First-principles data

## cubic lanthanum zinc titanate (No. 225)
PBE results
calculated band gap Eg: 2.4 eV
measured: La2ZnTiO6 (P21/c): band gap 3.9 eV (powder, diffuse reflectance)

## rhombohedral GeHfMg2O6 (No. 146), biaxial ε∥ = +1.5%, (0001) plane
HSE06@PBE results
calculated band gap Eg: 5.2 eV

## monoclinic ordered Ga0.25Al0.75N (No. 8), ordered, space group Cm, 46% unlike pairs
r2SCAN results
calculated band gap Eg: 4.1 eV
measured: Ga0.25Al0.75N (alloy, wurtzite, P63mc): band gap 5.25 eV (film, 300 K, deep-UV photoluminescence)

## InNbO4 (Cmmm)
HSE06@PBE results
calculated band gap Eg: 4.1 eV

## cubic perovskite cesium germanium iodide
HSE06@PBE results
calculated band gap Eg: 0.9 eV
measured: CsGeI3 (phase not stated): band gap 1.6 eV (approximate value)

## orthorhombic yttrium borate (No. 62), pressure: 3 GPa
PBE results
remark: doubtful
calculated band gap Eg: 4.8 eV

## tetragonal ordered Ga0.4Al0.6As (No. 119), biaxial ε∥ = -1.6%, (001) plane
r²SCAN+D3(BJ) results
calculated band gap Eg: 1.6 eV

## GeHf3O8 (P2/m)
PW91 results
calculated band gap Eg: 2.2 eV

## hexagonal Fe3LaSn2 (No. 191), biaxial ε∥ = +1.6%, (0001) plane
RPBE results
calculated band gap Eg: 0.0 eV

## trigonal Ge2InSbTe5 (No. 156), uniaxial [1-100] strain of +1.6%
LDA results
calculated band gap Eg: 0.0 eV

## perovskite potassium zinc fluoride (No. 221), uniaxial [001] strain of +2%
GW (G₀W₀@PBE) results
calculated band gap Eg: 7.2 eV

## Mo2SSe3, sheet
HSE06@PBE results
calculated band gap Eg: 2.1 eV

## Fe3SnC (Pm-3m)
PBE results
calculated band gap Eg: 0.0 eV

## monoclinic CdMg3O8Zn4 (No. 6), pressure: 12 GPa
HSE06@PBE results
calculated band gap Eg: 3.3 eV

## Rb4PtPdC4 (P-3m1), +3% biaxial strain in the (0001) plane
revPBE results
calculated band gap Eg: 1.3 eV

## antimony telluride, two-dimensional crystal, biaxially strained in plane by +1%
PBE+D3(BJ) results
calculated band gap Eg: 0.7 eV

## cubic CsSnI3 (Pm-3m)
PBEsol results
remark: doubtful: the gap is so narrow that the bands may be crossed or inverted
calculated band gap Eg: 0.1 eV

## W3RuN4 (P3m1)
PBE results
calculated band gap Eg: 0.0 eV

## orthorhombic copper(II) fluoride (No. 61), uniaxial [100] strain of +1%
rVV10 results
calculated band gap Eg: 0.8 eV

## cubic PtSbSc (No. 216), keeping the YPtSb lattice
PBE0 results
calculated band gap Eg: 1.3 eV

## α-tin (No. 227), pressure: 1.5 GPa
optB88-vdW results
calculated band gap Eg: 0.0 eV
measured: Sn (α, Fd-3m) at ambient pressure: band gap 0.0 eV (300 K)

## orthorhombic CGe2Si2Sn (No. 44)
SCAN results
remark: doubtful: the gap is so narrow that the bands may be crossed or inverted
calculated band gap Eg: 0.1 eV

## tetragonal NiOsPt2 (No. 123)
PBEsol results
calculated band gap Eg: 0.0 eV

## monoclinic Br6CsLi4Rb (No. 12)
HSE06@PBE results
calculated band gap Eg: 5.3 eV